Within AM05, Al2SSe2 [I4_1md] (at 1 GPa) is found to have a calculated direct band gap of 2.697 eV.
Ir3Co4 [Imm2] was studied in SevenNet-0 (machine-learned potential) (remark: not the ground state), where its Hill shear modulus equals 62.12 GPa, its E_VRH equals 172.2 GPa, its Poisson's ratio (Voigt–Reuss–Hill average) equals 0.387, its polycrystalline longitudinal elastic wave velocity v_l equals 4.694 km/s, its polycrystalline transverse sound velocity equals 2.019 km/s and its Debye temperature Θ_D from the average sound velocity equals 291.5 K.
Within N12-SX, HfS3 [Cmcm] (+2% biaxial strain in the (010) plane) is found to have a calculated direct band gap of 1.968 eV. In experiments on HfS3 (monoclinic ZrSe3-type, P21/m), the smallest direct gap is 2.3 eV (nanostructure, UV-vis-NIR absorption).
CrTa11 [Cmmm] (at 8 GPa) was studied in MACE-MPA-0 (machine-learned potential), where its V/N equals 17.0 Å³ per atom.
Within HSE06, MnBa2B2O6 [C2/m] (spins ferromagnetic) is found to have an effective mass of electrons of 0.44 m_e.
Within vdW-DF3-opt2, Au3Cu4In2 [C2/m] (on the lattice of Au3Ag4In2) is found to have a D(E) averaged from about 0.2 eV below to about 0.2 eV above E_F of 0.336 states/eV per atom.
Fe2UGe2 [I4/mmm] was studied in PBEsol (remark: doubtful), where its D(E) averaged from about 0.4 eV below to about 0.4 eV above E_F equals 1.602 states/eV per atom, its spin polarization near the Fermi level equals 42.42 % and its highest spin moment of any atom equals 1.351 μB.
Within HSE06, IrW4Ti5 [P4/mmm] is found to have a calculated electronic band gap of 0.00 eV.
V2MgO2F8 [C2/m] was studied in r2SCAN+D3(BJ), where its calculated direct band gap equals 3.668 eV.
Within MACE-MPA-0 (machine-learned potential), MgZr3N [Pm-3m] is found to have a bulk modulus B_0 of 123 GPa.
Within PBEsol, Pb5Se4Te [P-6m2] is found to have a formation enthalpy of -0.36 eV/atom.
Within EAM (force field), NiCu3Co4 [Immm] is found to have a bulk modulus B_0 of 157 GPa.
Zr3MgP [Pm-3m] was studied in r2SCAN, where its Poisson's ratio (Voigt–Reuss–Hill average) equals 0.264, its polycrystalline longitudinal elastic wave velocity v_l equals 6.110 km/s, its polycrystalline transverse sound velocity equals 3.462 km/s and its Debye temperature Θ_D from the average sound velocity equals 399.4 K.
Mo13Nb3 [Amm2] (-2.4% biaxial strain in the (001) plane) was studied in HSE06, where its calculated electronic band gap equals 0.00 eV.
Te3As4 [R-3m] (+2.4% biaxial strain in the (0001) plane, other dimensions held) was studied in rev-vdW-DF2, where its D(E) averaged from about 0.2 eV below to about 0.2 eV above E_F equals 0.077 states/eV per atom, its strain energy E_s equals 11.51 meV/atom and its average in-plane stress (tensile positive) equals 2.864 GPa.
Within DD-r2SCANH, PbH3Br [Cmc2_1] (at 5 GPa) is found to have a calculated direct band gap of 4.575 eV.
Mn3Pt4Ni [Cmmm] was studied in SOGGA, where its calculated electronic band gap equals 0.00 eV.
Ga2Al2Sb3As [P3m1] was studied in PET-OMat-S (machine-learned potential), where its Hill shear modulus equals 29.43 GPa, its E_VRH equals 73.61 GPa, its c11 equals 91.26 GPa, its c12 equals 33.08 GPa, its c13 equals 21.57 GPa and its c33 equals 107.8 GPa.
Sn2Te2Se [Cmc2_1] was studied in SG4, where its calculated electronic band gap equals 0.00 eV.
Al2NiCo2 [R3m] was studied in r2SCAN, where its V/N equals 11.6 Å³ per atom.
GeS2 [P21/c] (on the lattice of SiS2) was studied in r2SCAN+D3(BJ), where its effective mass of electrons equals 0.64 m_e.
Within r2SCAN, Pb2I3Br [P-3m1] (remark: doubtful: two programs disagree under PBEsol) is found to have an effective mass of electrons of 0.58 m_e.
Within MACE-MPA-0 (machine-learned potential), MnMoNb6 [Fmmm] is found to have a V/N of 17.0 Å³ per atom.
Within HSE06, Sr4Li4As3P [Pm] (at 2 GPa) is found to have a V/N of 21.7 Å³ per atom.